Simulation summary

ZrHfN2 (No. 123) by DFT-PBEsol -> ΔEf -1.97 eV per atom
Nb5S4 (I4/m) by GFN1-xTB (tight binding) -> lowest optical phonon frequency at Γ (imaginary shown as negative) 65.43 cm^-1
GaAlAs2 (No. 8), [100] axis strained by +1.6%, remaining dimensions unchanged by PW91 -> computed min. direct gap 0.966 eV
LiMnO2 (No. 2), -4.5% biaxial strain parallel to (001) by LDA+U -> maximum atom-resolved spin moment 3.403 μ_B; vs expt.: unstrained LiMnO2 (Pmmn): ordered moment 3.69 μB (for Mn, 11 K, neutron powder diffraction)
Fe2Ni (No. 139) by PW91 -> cell volume per atom 11.6 Å^3/atom
LiCaAlF6 (No. 149) by PET-MAD-S 1.6+D3(BJ) (machine-learned potential) -> energy per atom referenced to the P-31c atomic arrangement 1.149 meV/atom
Ga3AsSb2 (No. 8), ordered Imm2 structure by DFT-PBEsol -> a 7.314 Å, length of lattice vector b 12.68 Å, lattice parameter c 4.223 Å, ρ 5.481 g/cm3, mean distance to the closest neighbouring atom 2.529 Å
SbNbC2 (No. 186) by PET-OMAD-S (machine-learned potential) (remark: doubtful: it includes the strain energy of another functional's geometry) -> ΔEf 0.75 eV per atom
Pb2AsTaO6 (No. 38), -2% [001] uniaxial strain by DFT-PBEsol -> a 8.181 Å, length of lattice vector b 5.786 Å, lattice parameter c 6.070 Å, ρ 8.856 g/cm3, mean distance to the closest neighbouring atom 1.962 Å, shortest As–neighbor distance in the first coordination shell 1.795 Å
NaLiMo2O4 (No. 12) by DFT-PBE (remark: doubtful) -> electronic DOS in a window of about ±0.2 eV centered on the Fermi energy 0.113 states/eV per atom
L11 PtCu (No. 166) by optB86b-vdW -> electronic DOS in a window of about ±0.2 eV centered on the Fermi energy 0.431 states/eV per atom, average vF 7.329 10⁵ m/s
CrTiCN (No. 160) by DFT-r2SCAN (remark: doubtful: it includes the strain energy of another functional's geometry) -> ΔEf -0.93 eV per atom
Sb2Se2Te, sheet, -1.6% biaxial strain in its plane by DFT (LDA) (remark: doubtful) -> IP 5.42 eV
CrSBr (No. 59), +1.6% [001] uniaxial strain by rev-vdW-DF2 -> maximum first-shell bond length around sulfur 2.392 Å, strain averaged over the two transverse directions -0.141 %
TiNbO4 (No. 119), +0.8% biaxial strain parallel to (001) by DFT-PBE -> cell volume per atom 12.6 Å^3/atom
Co2PtAl (No. 47) by PET-OMat-S (machine-learned potential) -> bulk modulus K 173 GPa
TiTaCSi (No. 160), under 1.5 GPa pressure by DFT-PBE -> ΔV/V0 -0.821 %
Sr3NP (Pm-3m) by DFT-PBEsol -> a 5.015 Å, ρ 4.053 g/cm3, mean distance to the closest neighbouring atom 2.715 Å
Ga2AlPAs2 (No. 156), +0.75% biaxial strain parallel to (11-20) by SCAN -> directionally averaged hole effective mass (harmonic mean) 0.165 m₀, strain-induced change in total energy 1.327 meV/atom, average of the two in-plane principal stresses (tension taken as positive) 1.292 GPa
InGa2AsBi2 (No. 8) by DFT-r2SCAN -> electronic DOS in a window of about ±0.2 eV centered on the Fermi energy 0.052 states/eV per atom
Ba2AgAuBi2 (No. 187) by PET-OMat-S (machine-learned potential) -> lowest optical phonon frequency at Γ (imaginary shown as negative) 18.66 cm^-1
TaMoN2 (No. 12), [010] axis strained by -2.4%, remaining dimensions unchanged by DFT-PBE -> mean distance to the closest neighbouring atom 2.180 Å, shortest Ta–neighbor distance in the first coordination shell 2.173 Å, maximum first-shell bond length around tantalum 2.236 Å
AgHgAsS3 (No. 9), -1% biaxial strain parallel to (001) by mBJ -> me* 0.59 m₀
AlSb (Cmcm), -3% uniaxial strain along [010] by DFT-PBE -> cell volume per atom 24.2 Å^3/atom; vs expt.: unstrained AlSb (F-43m): volume 28.86 Å³/atom (diffraction)